Calculations on KAlSi3O8 (Cm) with r2SCAN0 yield a computed least direct gap of 9.51 eV, a density of 3.96 g/cm³ and an energy above competing phases of 150 meV/atom. In experiments on KAlSi3O8 (potassium feldspar), the density is 2.6 g/cm³.

With r2SCAN+rVV10, we obtain for vacancy-ordered double perovskite Cs2TiI6 a computed band gap of 1.02 eV. Experiment gives it an optical gap of 1.02 eV (powder, indirect optical onset).

With PBEsol+DMFT at 600 K, paramagnetic, we obtain for Sr2LaTi2O7 (I4mm, No. 107) a mass enhancement by DMFT of 1.5, an electronic heat capacity coefficient γ by DMFT, per formula unit of 21.0 mJ/(mol K²), a largest instantaneous local moment along one axis by DMFT of 1.26 μB, a paramagnet's largest lasting local moment along one axis by DMFT of 0.2 μB and a paramagnet's gap by DMFT of 0.0 eV.

With r2SCAN0, we obtain for Cs2CaCl4 (I4/mmm, No. 139) a computed least direct gap of 7.62 eV, a density of 2.98 g/cm³ and an energy above competing phases of -1 meV/atom.

With DFT (r2SCAN), we obtain for AgMn2Te4 (Fd-3m) a net moment of 1.01 μB per atom.

With DFT (r2SCAN), we obtain for Tl2Fe3Mo2O11 (C2, No. 5) an energy of formation of -1.69 eV per atom.

Calculations on AgLa2FeO6 (P21/c, No. 14) with DFT-PBE yield a volume of 13.3 Å³ per atom.

With optB86b-vdW, we obtain for Tm(OH)3 (Pna21, No. 33) a volume of 9.7 Å³ per atom.

Calculations on Mg2Zn5Te7 (I-4m2, No. 119) with DFT (r2SCAN) yield a density of 5.01 g/cm³, an energy above competing phases of 13 meV/atom and a cohesive energy of 2.60 eV/atom.

Calculations on Ca9Mn7Tc16O48 (R3, No. 146) with DFT (r2SCAN) yield a largest atomic moment of 4.12 μB, a magnetisation of 0.45 T and a lead of parallel spins over the best other order of -199.7 meV per magnetic atom.

With DFT (r2SCAN), we obtain for CaGdCoO4 (I4mm, No. 107) a computed least direct gap of 0.60 eV.

With DFT (r2SCAN), we obtain for Na2Si3O7 (C2/c) a density of 3.31 g/cm³, an energy above competing phases of 62 meV/atom and a cohesive energy of 5.74 eV/atom.